Computed values

Crystal; Space group; Case; experiment; Method; Remark; Result
Sb2SeTe2; -; sheet, +2.4% biaxial strain in its plane; -; PBEsol; doubtful; conduction band minimum below the vacuum level 4.51 eV
AgLi3; Fm-3m; -; -; PBE; -; E_f -0.16 eV/atom
Mo2W; P-3m1; +1% equibiaxial strain in (0001), other strain components zero; -; LDA+SOC; -; "mean density of states in a window of roughly ±0.2 eV centred on EF 0.586 states/eV per atom; Fermi-surface average of vF 7.089 10⁵ m/s"
GaInN2; Pmc2_1; uniaxial [001] strain of -1.5%; -; PBE; doubtful; average lateral strain 0.431 %
Co2Fe2NiPt; Amm2; -; -; PBEsol; -; total magnetic moment per atom 1.59 Bohr magnetons per atom
β-tin elemental silicon; -; -; -; SCAN; -; lowest Γ-point phonon frequency excluding acoustic modes (imaginary reported as negative) 139.4 cm^-1
Pb2HfNbO6; P4/mmm; +1.5% biaxial strain in the (100) plane; -; CHGNet 0.3.0 (machine-learned potential); -; "ΔE vs. the undeformed cell 5.069 meV/atom; average of the two in-plane principal stresses (tension taken as positive) 3.690 GPa"
Ge2SeTe; -; nanosheet, under an in-plane biaxial strain of +1.5%; -; rev-vdW-DF2; -; "harmonic mean of the directional hole effective masses 0.203 m0; ΔE vs. the undeformed cell 3.150 meV/atom; average in-plane stress (tensile positive) 1.625 N/m"
SSeZn2; P3m1; -; -; PET-OMat-S (machine-learned potential); -; "single-crystal elastic constant C44 25.25 GPa; polycrystalline Poisson's ratio ν (Hill average) 0.295; aggregate compressional wave velocity VP 4.699 km s⁻¹; polycrystalline shear wave velocity 2.532 km s⁻¹; Debye temperature from elastic constants 300.7 K"
BrPV2; Amm2; at 5 GPa; -; r2SCAN; -; calculated band gap 0.00 eV
Ge2STe; Cm; -; -; PBEsol; -; calculated smallest valence-to-conduction band gap at the same k-point 0.346 eV
HfO8Zr3; P1; -; -; r2SCAN; -; "unit-cell parameter a 5.140 Å; b 5.212 Å; lattice constant c 5.315 Å; density 6.858 g/cm³; mean nearest-neighbour distance 2.083 Å"
AgC6; P6/mmm; -; -; PBE; -; mean density of states in a window of roughly ±0.2 eV centred on EF 0.133 states/eV per atom
lead zirconate titanate 50/50; P4/mmm; -; -; mBJ; -; harmonic mean of the directional hole effective masses 0.569 m0
Bi3Pb; Cm; -; -; revPBE; -; mean density of states in a window of roughly ±0.2 eV centred on EF 0.657 states/eV per atom
N3NbTaZr; Amm2; -; -; PET-OMat-S (machine-learned potential); -; lowest Γ-point phonon frequency excluding acoustic modes (imaginary reported as negative) 128.1 cm^-1
CN2Ti2Zr; P3m1; uniaxial [1-100] strain of +2%; -; PBEsol; -; "mean density of states in a window of roughly ±0.2 eV centred on EF 0.373 states/eV per atom; ΔE vs. the undeformed cell 5.422 meV/atom; uniaxial normal stress (compression negative) 8.314 GPa"
CsCl-type AlPd; -; -; AlPd (phase not stated): formation enthalpy -180 kJ/mol, or -0.95 eV/atom; PBEsol; -; E_f -0.90 eV/atom
MoNbO4; -; nanosheet, under an in-plane biaxial strain of +3.6%; -; LDA; -; E_vac − EF 7.58 eV
orthorhombic magnesium silicon nitride; Pna2_1; under biaxial strain of +0.8% in the (001) plane; -; PBEsol+D3; -; harmonic mean of the directional hole effective masses 1.374 m0
AlN3ScY; C2/c; -; -; PW91; doubtful; effective mass of electrons 0.29 m0
orthorhombic magnesium germanium nitride; -; under biaxial strain of +1% in the (100) plane; -; optB88-vdW; -; volume 12.3 Å³ per atom
FPSn; P-6m2; -; -; rVV10; -; "mean density of states in a window of roughly ±0.2 eV centred on EF 0.320 states/eV per atom; Fermi-surface average of vF 7.841 10⁵ m/s"
yttrium trialuminide; Fm-3m; -; YAl3 (P63/mmc): formation enthalpy -186 kJ/mol (give or take 0.019, at 298 K, by high-temperature Calvet calorimetry); SevenNet-0 (machine-learned potential); -; E_f -0.26 eV/atom